Calculated properties

When BaLaSrTe₄Zn (P2/m) is calculated with r2SCAN meta-GGA, the DOS near E_F (about ±0.2 eV) is 0.546 states/eV per atom, the modulus of rigidity (Hill average) is 15.80 GPa, the Young's modulus E in the Hill approximation is 40.71 GPa, the Voigt-Reuss-Hill Poisson ratio ν_VRH is 0.288, the isotropic aggregate V_P is 3.115 km/s and the v_t (polycrystal) is 1.699 km/s.
When the Pt-Rh-Ni compound PtRhNi (P3m1) is calculated with N12, the formation energy from the elements is 0.1 eV per atom.
We ran SevenNet-l3i5 (machine-learned potential) on Sr₂PtNiO₆ (strontium platinum nickel oxide) (R3̄) (-0.5% equibiaxial strain in (112̄0)) and found that its atomic volume is 13 Å³ per atom.
We ran AM05 on Cs₂HgSe₂ (cesium mercury selenide) (C2/m) (at the lattice parameters of Cs₂HgPo₂) (remark: doubtful: a control may not isolate what it is meant to, or may not be quite as described) and found that its calculated minimum direct band gap is 1.934 eV. Measurements on Cs2HgSe2 (Pbam) find an optical gap of 3.0 eV (at an unstated temperature, by diffuse reflectance, on a powder).
We ran SevenNet-0 (machine-learned potential) on HfNiGa2 (Cmcm) and found that its atomic volume is 15 Å³ per atom. As measured, HfNiGa2 (I4mm) has a volume of 15.16 Å³/atom (diffraction).
When the V-Ni compound VNi₇ (Fm3̄m) ((001)-plane biaxial strain: +3%, cell clamped out of plane) is calculated with DFT-LDA, the DOS near E_F (about ±0.2 eV) is 1.389 states/eV per atom, the near-E_F spin polarization is -26.98 % and the largest local spin magnetic moment μ_spin is 0.406 μ_B.
When CuPN2 (I-42d) (-2.4% uniaxial strain along [001]) is calculated with HSE06+BSE, the reflectance at 589 nm is 17.11 % and the real part of the complex refractive index at 589 nm is 2.411.
We ran DFT (PBEsol) on HfTi₃Se₈ (hafnium titanium selenide) (C2/m) and found that its DOS near E_F (about ±0.4 eV) is 0.300 states/eV per atom.
We ran AM05 on BaYNaTe₃ (barium yttrium sodium telluride) (Cmcm) and found that its hole effective mass (harmonic mean over directions) is 0.362 m₀.
We ran SevenNet-0 (machine-learned potential) on the Mn-Au-Al compound MnAu₃Al (P2₁/m) and found that its atomic volume is 17 Å³ per atom.
We ran PET-OMat-S (machine-learned potential) on MoSn₄C₅ (molybdenum tin carbide) (P3m1) and found that its elastic constant C44 is 43.80 GPa, its Voigt-Reuss-Hill Poisson ratio ν_VRH is 0.294, its isotropic aggregate V_P is 5.702 km/s, its v_t (polycrystal) is 3.081 km/s and its Debye temperature derived from elastic moduli is 408.7 K.
We ran PET-OMat-S (machine-learned potential) on the Ba-Sr-Mg-Cd compound BaSrMg₅Cd₅ (Pmmm) and found that its modulus of rigidity (Hill average) is 13.09 GPa, its Young's modulus E in the Hill approximation is 34.44 GPa, its Voigt-Reuss-Hill Poisson ratio ν_VRH is 0.316, its isotropic aggregate V_P is 3.237 km/s, its v_t (polycrystal) is 1.680 km/s and its Debye temperature derived from elastic moduli is 186.3 K.